monoclinic Nb₆As₅P (space group C2), (001) in-plane biaxial strain of +3%
functional: DFT (PBE)
average volume per atom: 18.2 Å³ per atom

tetragonal HfGeN₂ (space group P4/mmm)
functional: DFT (PBE)
mass per unit volume: 9.699 g cm⁻³
mean distance to the closest neighbouring atom: 2.276 angstrom
unit-cell parameter a: 3.219 angstrom
cell parameter along the c axis: 4.611 angstrom
Ge-site bond length averaged over the 6 nearest neighbours: 2.286 angstrom

InScGaAlO6 (space group R3)
functional: MACE-MPA-0 (machine-learned potential)
ΔHf: -2.60 eV per atom

GeO2 (space group R32)
functional: PET-OMat-S (machine-learned potential)
elastic stiffness constant C44: 24.95 GPa
νH: 0.345
longitudinal sound speed in the polycrystalline material: 4.609 km/s
isotropic aggregate VS: 2.242 km/s
Debye temperature (elastic): 279.2 K
experiment: GeO2 (amorphous): Poisson's ratio = 0.21, longitudinal speed of sound = 3.61 km/s (290 K), transverse speed of sound = 2.21 km/s (290 K); GeO2 (tetragonal, P42/mnm): Debye temperature = 870 K

Li3Ag3Cl5Br (space group P3m1)
functional: DFT (PBEsol)
ΔHf: -1.13 eV per atom

cubic triiron silicide (Fe₃Si) (space group Pm3̄m)
functional: DFT (PBEsol)
average volume per atom: 10.9 Å³ per atom
experiment: Fe3Si (Fm-3m): volume = 11.24 Å³/atom (diffraction)

tetragonal YCd₄SbO₄ (space group P4/mmm), pressure: 7.5 GPa
functional: r2SCAN meta-GGA
calculated electronic band gap: 0.58 eV

tetragonal RuCoTiSi₆ (space group I4mm)
functional: PET-OMat-S (machine-learned potential)
average volume per atom: 14.8 Å³ per atom

Fe7Ni (space group C2/m)
functional: PET-OMat-S (machine-learned potential)
bulk modulus K: 142 GPa

bcc tungsten
functional: PET-OMat-S (machine-learned potential)
bulk modulus K: 293 GPa
experiment: bulk modulus = 307 GPa

6H-zinc selenide
functional: DFT (PBE)
average volume per atom: 23.6 Å³ per atom
experiment: ZnSe (F-43m): volume = 22.76 Å³/atom (diffraction)

germanium monosulfide (GeS), nanosheet
functional: PW91
E_vac − E_VBM: 5.15 eV

rhombohedral CaSc₂NbO₆ (space group R32), pressure: 9 GPa
functional: PET-OMat-S (machine-learned potential)
average volume per atom: 11.9 Å³ per atom

trigonal Ga₂ScB₃N₆ (space group P3m1)
functional: DFT (PBE)
calculated electronic band gap: 1.38 eV

monoclinic TaWC₂ (space group C2/m)
functional: DFT (PBEsol)
density of states within about 0.4 eV of the Fermi energy: 0.393 states/eV per atom

NaLuS2 (space group R-3m), +4.5% uniaxial strain along [1-100]
functional: DFT (PBE)
average volume per atom: 22.6 Å³ per atom
experiment: unstrained NaLuS2 (R-3m): volume = 21.49 Å³/atom (293 K, diffraction)

trigonal Al₅GaP₆ (space group P31m), (0001) in-plane biaxial strain of +0.8%
functional: PET-MAD-S 1.6 (machine-learned potential)
lowest ω_opt(Γ) (< 0 if imaginary): 105.0 cm-1

trigonal HfSnS₂Se₂ (space group P3m1)
functional: DFT-LDA
calculated Eg^dir: 1.223 eV

rhombohedral Zr₄HfO₁₀ (space group R3̄m)
functional: SevenNet-l3i5 (machine-learned potential)
shear modulus (VRH average): 96.34 GPa
Young's modulus E in the Hill approximation: 254.4 GPa
elastic stiffness constant C11: 356.8 GPa
elastic stiffness constant C12: 155.4 GPa
elastic stiffness constant C13: 194.6 GPa
elastic stiffness constant C33: 318.8 GPa

PdAu4Cu3Sn4 (space group C2/m)
functional: DFT-LDA
density of states within about 0.4 eV of the Fermi energy: 0.314 states/eV per atom

hexagonal Fe₃Sn (space group P6₃/mmc), ferromagnetic
functional: DFT (PBEsol)
density of states within about 0.2 eV of the Fermi energy: 0.639 states/eV per atom
spin polarization around the Fermi energy: -5.04 %
maximum atom-resolved spin moment: 2.272 μ_B
experiment: Fe3Sn (P63/mmc): ordered moment = 2.2 μB (for Fe, saturation magnetisation)

GeSb₂STe₃, nanosheet
functional: DFT (PBEsol)
remark: doubtful
E_vac − E_CBM: 4.28 eV

hexagonal WMoS₄ (space group P6̄m2)
functional: vdW-DF
calculated electronic band gap: 0.88 eV
experiment: WMoS4 (alloy, P63/mmc): band gap = 1.4 eV (photoluminescence at ambient conditions)

bcc niobium
functional: DFT (PBE)
elastic stiffness constant C44: 16.94 GPa
νH: 0.423
longitudinal sound speed in the polycrystalline material: 4.918 km/s
isotropic aggregate VS: 1.796 km/s
Debye temperature (elastic): 231.6 K
experiment: C44 = 28 GPa (bcc, single crystal, ultrasonic), Poisson's ratio = 0.38 (annealed), longitudinal speed of sound = 4.92 km/s (polycrystal, 293 K), transverse speed of sound = 2092 m/s, or 2.092 km/s (293 K), Debye temperature = 276 K (calorimetric, low-temperature limit)